First-principles data

Y3SiS2 (space group Immm); the RPA on formation and cohesion (on r2SCAN's orbitals); RPA cohesive energy: 5.66 eV atom⁻¹; random-phase-approximation (RPA) formation energy: -1.86 eV atom⁻¹
orthorhombic Y3HfN4 (space group Cmmm, #65); the RPA on formation and cohesion (on r2SCAN's orbitals); RPA cohesive energy: 6.69 eV atom⁻¹; random-phase-approximation (RPA) formation energy: -1.90 eV atom⁻¹
cubic platinum dibismuthide; the RPA on formation and cohesion (on r2SCAN's orbitals); RPA cohesive energy: 3.82 eV atom⁻¹; random-phase-approximation (RPA) formation energy: -0.277 eV atom⁻¹
ilmenite CdSnO3 (space group R-3); the RPA on formation and cohesion (on r2SCAN's orbitals); RPA cohesive energy: 4.03 eV atom⁻¹
Fe4Zn5 (space group I4/mmm); the RPA on formation and cohesion (on r2SCAN's orbitals); RPA cohesive energy: 2.48 eV atom⁻¹; random-phase-approximation (RPA) formation energy: 0.01 eV atom⁻¹
orthorhombic ordered Na0.8Li0.2F (space group Immm, #71); the RPA on formation and cohesion (on r2SCAN's orbitals); RPA cohesive energy: 3.88 eV atom⁻¹; random-phase-approximation (RPA) formation energy: -2.976 eV atom⁻¹
trigonal SrCd2As2 (space group P-3m1, #164); the RPA on formation and cohesion (on r2SCAN's orbitals); RPA cohesive energy: 2.58 eV atom⁻¹
tetragonal PdAu3 (space group I4/mmm, #139); the RPA on formation and cohesion (on r2SCAN's orbitals); RPA cohesive energy: 3.43 eV atom⁻¹; random-phase-approximation (RPA) formation energy: -0.07 eV atom⁻¹ [experiment: PdAu3 (alloy, Fm-3m): formation enthalpy -32 kJ/mol (298 K, direct reaction calorimetry)]
cubic Be4SbO7 (space group F-43m, #216); the RPA on formation and cohesion (on r2SCAN's orbitals); RPA cohesive energy: 5.10 eV atom⁻¹; random-phase-approximation (RPA) formation energy: -2.38 eV atom⁻¹
Al2(PO4)(OH)3 (space group C2/m); the RPA on formation and cohesion (on r2SCAN's orbitals); RPA cohesive energy: 4.98 eV atom⁻¹; random-phase-approximation (RPA) formation energy: -2.37 eV atom⁻¹
hexagonal BaMg6Hg4 (space group P-6m2, #187); the RPA on formation and cohesion (on r2SCAN's orbitals); RPA cohesive energy: 1.37 eV atom⁻¹; random-phase-approximation (RPA) formation energy: -0.32 eV atom⁻¹
wurtzite-derived Mg2PN3; the RPA on formation and cohesion (on r2SCAN's orbitals); RPA cohesive energy: 4.45 eV atom⁻¹; random-phase-approximation (RPA) formation energy: -1.06 eV atom⁻¹
Fe3Zn (space group Cmmm); the RPA on formation and cohesion (on r2SCAN's orbitals); RPA cohesive energy: 3.47 eV atom⁻¹; random-phase-approximation (RPA) formation energy: -0.03 eV atom⁻¹
tetragonal Cu2GaAlTe4 (space group I-4, #82); the RPA on formation and cohesion (on r2SCAN's orbitals); RPA cohesive energy: 3.12 eV atom⁻¹; random-phase-approximation (RPA) formation energy: -0.46 eV atom⁻¹
BaAlSi5O2N7 (space group P1); the RPA on formation and cohesion (on r2SCAN's orbitals); RPA cohesive energy: 5.83 eV atom⁻¹; random-phase-approximation (RPA) formation energy: -1.72 eV atom⁻¹
trigonal BaCa2P2 (space group P-3m1, #164); the RPA on formation and cohesion (on r2SCAN's orbitals); RPA cohesive energy: 3.62 eV atom⁻¹; random-phase-approximation (RPA) formation energy: -1.30 eV atom⁻¹
CaMg2Pd (space group Cmcm); the RPA on formation and cohesion (on r2SCAN's orbitals); RPA cohesive energy: 2.43 eV atom⁻¹; random-phase-approximation (RPA) formation energy: -0.46 eV atom⁻¹
tetragonal SrIr4Si3 (space group P4/mmm, #123); the RPA on formation and cohesion (on r2SCAN's orbitals); RPA cohesive energy: 6.17 eV atom⁻¹; random-phase-approximation (RPA) formation energy: -0.685 eV atom⁻¹
monoclinic Sr2YNbO6 (strontium yttrium niobate) (space group P2_1/c, #14); the RPA on formation and cohesion (on r2SCAN's orbitals); RPA cohesive energy: 6.27 eV atom⁻¹; random-phase-approximation (RPA) formation energy: -3.37 eV atom⁻¹
orthorhombic CaZrO3 (space group Pnma); the RPA on formation and cohesion (on r2SCAN's orbitals); RPA cohesive energy: 6.54 eV atom⁻¹
trigonal Co5Al6 (space group P-3m1, #164); the RPA on formation and cohesion (on r2SCAN's orbitals); RPA cohesive energy: 4.11 eV atom⁻¹
tetragonal Zr2RhAu3 (space group P4mm, #99); the RPA on formation and cohesion (on r2SCAN's orbitals); RPA cohesive energy: 5.23 eV atom⁻¹
triclinic Li2(NH3)8Te2 (space group P-1, #2); the RPA on formation and cohesion (on r2SCAN's orbitals); RPA cohesive energy: 3.17 eV atom⁻¹; random-phase-approximation (RPA) formation energy: -0.36 eV atom⁻¹
cubic AlTe (aluminum monotelluride) (space group Fm-3m, #225); the RPA on formation and cohesion (on r2SCAN's orbitals); RPA cohesive energy: 3.03 eV atom⁻¹; random-phase-approximation (RPA) formation energy: -0.313 eV atom⁻¹
rock-salt strontium selenide; the RPA on formation and cohesion (on r2SCAN's orbitals); RPA cohesive energy: 4.32 eV atom⁻¹; random-phase-approximation (RPA) formation energy: -2.37 eV atom⁻¹ [experiment: cohesive energy 776 kJ/mol (heats of formation), formation enthalpy -95 kcal/mol (NaCl type, 298 K)]
orthorhombic CaAl2Se2S2 (space group Cccm, #66); the RPA on formation and cohesion (on r2SCAN's orbitals); RPA cohesive energy: 4.16 eV atom⁻¹; random-phase-approximation (RPA) formation energy: -1.56 eV atom⁻¹
orthorhombic SrPd (space group Cmcm, #63); the RPA on formation and cohesion (on r2SCAN's orbitals); RPA cohesive energy: 3.16 eV atom⁻¹; random-phase-approximation (RPA) formation energy: -0.61 eV atom⁻¹
tetragonal CuBS2 (space group I-42d, #122); the RPA on formation and cohesion (on r2SCAN's orbitals); RPA cohesive energy: 4.07 eV atom⁻¹; random-phase-approximation (RPA) formation energy: -0.491 eV atom⁻¹
orthorhombic SiSe (silicon monoselenide) (space group Cmc2_1, #36); the RPA on formation and cohesion (on r2SCAN's orbitals); RPA cohesive energy: 3.77 eV atom⁻¹; random-phase-approximation (RPA) formation energy: -0.35 eV atom⁻¹
rock-salt calcium oxide; the RPA on formation and cohesion (on r2SCAN's orbitals); RPA cohesive energy: 5.24 eV atom⁻¹; random-phase-approximation (RPA) formation energy: -3.23 eV atom⁻¹ [experiment: cohesive energy 1062 kJ/mol (heats of formation), formation enthalpy -634.29 kJ/mol (298 K)]
ilmenite-type lithium niobate (space group R-3, #148); the RPA on formation and cohesion (on r2SCAN's orbitals); RPA cohesive energy: 5.83 eV atom⁻¹; random-phase-approximation (RPA) formation energy: -2.67 eV atom⁻¹ [experiment: LiNbO3 (hexagonal, R3c): formation enthalpy -2.8299 eV/atom (298 K)]
SrCaPb6 (space group P4/mmm); the RPA on formation and cohesion (on r2SCAN's orbitals); RPA cohesive energy: 2.99 eV atom⁻¹; random-phase-approximation (RPA) formation energy: -0.355 eV atom⁻¹